DFT results

compound & space group & case & functional & remark & result & lab value \\
\hline
ErP & P6$_3$/mmc & - & LDA+U & - & magnetic moment 1.51 μ_B/atom & - \\
Ag$_2$PdSe & Cmcm & - & HSE06 hybrid DFT & - & near-Fermi-level density of states (DOS, window half-width ≈ 0.2 eV) 0.101 states/eV per atom & - \\
Al4SiC4 & P63mc & at 4.5 GPa & B1WC & - & calculated min. direct gap 2.777 eV & Al4SiC4 (hexagonal wurtzite-type Al4SiC4, P63mc) at ambient pressure: smallest direct gap 3.2 eV (phase modulated spectroscopic ellipsometry) \\
W$_5$Ti$_2$ & Fmmm & -0.75% biaxial strain parallel to (001) & r2SCAN meta-GGA & - & average volume per atom 15.9 A^3/atom & - \\
CdHgSTe & P3m1 & +1% biaxial strain in the (11-20) plane & DFT-LDA & - & average volume per atom 29.3 A^3/atom & - \\
Ni$_2$TiSc & P4/mmm & - & r2SCAN meta-GGA & - & near-Fermi-level density of states (DOS, window half-width ≈ 0.2 eV) 0.891 states/eV per atom; average Fermi velocity 3.544 10⁵ m/s & - \\
Pd$_3$Ir & Pm$\bar{3}$m & - & HSE06 hybrid DFT & - & near-Fermi-level density of states (DOS, window half-width ≈ 0.2 eV) 0.717 states/eV per atom & - \\
MoW$_5$Nb$_4$ & P4/mmm & - & DFT (PBEsol) & - & near-Fermi-level density of states (DOS, window half-width ≈ 0.2 eV) 0.490 states/eV per atom & - \\
TiCs$_4$O$_4$ & C2/m & - & N12 & doubtful & hole eff. mass (directional harmonic avg.) 6.321 m₀ & - \\
Y4In3GaO12 & P-1 & - & MACE-MPA-0 (machine-learned potential) & - & bulk modulus B 154 GPa & - \\
Sn$_6$Cu$_3$Au$_2$Co & P3m1 & - & MACE-MPA-0 (machine-learned potential) & without LO-TO splitting & highest optical phonon frequency at Γ 203 cm-1 & - \\
FeNi4 & I4/m & - & DFT (PBEsol) & without LO-TO splitting & highest optical phonon frequency at Γ 266 cm-1 & - \\
RuTiSrBaO$_6$ & F$\bar{4}$3m & uniaxial strain ∥ [111]: +3% & r2SCAN meta-GGA & - & average volume per atom 12.6 A^3/atom & - \\
Be$_2$SrNa$_2$F$_8$ & R$\bar{3}$m & shear strain of +3.6% between the [11$\bar{2}$0] and [1$\bar{1}$00] directions & r2SCAN+rVV10 & - & electron effective mass m* 0.56 m₀ & - \\
GeH$_3$Cl & Cmc2$_1$ & -2% biaxial strain parallel to (001) & HSE06+D3 & - & calculated electronic band gap 6.16 eV & - \\
HgPbS & P3m1 & on the lattice of HgGeS & HSE06 hybrid DFT & - & calculated min. direct gap 0.848 eV; median optical excitation energy 2.534 eV & - \\
Fe$_5$Ge & P4/mmm & - & MS1 & - & near-Fermi-level density of states (DOS, window half-width ≈ 0.2 eV) 0.484 states/eV per atom; degree of spin polarisation around E$_F$ -17.14 %; maximum local spin moment 2.627 μB & - \\
LiSc2BiO6 & R3 & -2.25% biaxial strain in the (0001) plane & BEEF-vdW & - & average volume per atom 12.1 A^3/atom & - \\
SnMg$_2$SiAs$_4$ & I$\bar{4}$ & -2% biaxial strain parallel to (100) & HSE06 hybrid DFT & - & energy at which optical absorption first reaches 10 per micrometre 2.687 eV; reflectance (589 nm) 29.45 %; real part of the complex refractive index at 589 nm 3.372; extinction coefficient κ (λ = 589 nm) 0.063; real part of the complex refractive index at 193 nm 1.794; extinction coefficient κ (λ = 193 nm) 2.385 & - \\
Hg$_4$CdSe$_2$Te$_3$ & C2/m & - & DFT (PBEsol) & - & lattice constant a 13.77 Å; b 4.142 Å; c-axis lattice parameter 10.21 Å; ρ$_{calc}$ 9.476 g/cc; average nearest-neighbor distance ⟨d$_{NN}$⟩ 2.880 Å; lattice parameter β (conventional cell) 118.8 degrees & - \\
SiS & Imma & - & LC-ωPBE & - & calculated min. direct gap 5.578 eV & - \\
Sb$_4$SeTe$_5$ & Imm2 & - & r2SCAN meta-GGA & - & near-Fermi-level density of states (DOS, window half-width ≈ 0.2 eV) 0.612 states/eV per atom & - \\
Ni$_6$Pd$_2$CoFe$_3$ & P4mm & +1% biaxial strain parallel to (110) & EAM (force field) & - & average volume per atom 12.0 A^3/atom & - \\
AlCuV & P4/nmm & -1.5% biaxial strain parallel to (100) & r2SCAN meta-GGA & - & average volume per atom 13.1 A^3/atom & - \\